Calculated properties

K3InI4 (I4/mmm), +2% uniaxial strain along [100] by SevenNet-0 (machine-learned potential) => atomic volume 47 Å³ per atom
Nb4TiMo (P-3m1) by r2SCAN+SOC => atomic volume 17 Å³ per atom
Ta2O5 (C2/m) by rVV10 (remark: doubtful) => atomic volume 14 Å³ per atom; vs measured: Ta2O5 (Pmmm): volume 12.73 Å³/atom (diffraction)
Hf2Ge (I4/mcm), -3% biaxial strain in the (001) plane by GGA-PBEsol => atomic volume 18 Å³ per atom
BaSrIr2Ge6 (Amm2) by r²SCAN => atomic volume 21 Å³ per atom
Pb5Hg2S6Se (Imm2) by PET-OMat-S (machine-learned potential) => atomic volume 34 Å³ per atom
LaGaO2S (P4mm) by HSE06+D3 => atomic volume 17 Å³ per atom
Ba2V2O7 (C2/m) by PET-MAD-S 1.6 (machine-learned potential) => atomic volume 18 Å³ per atom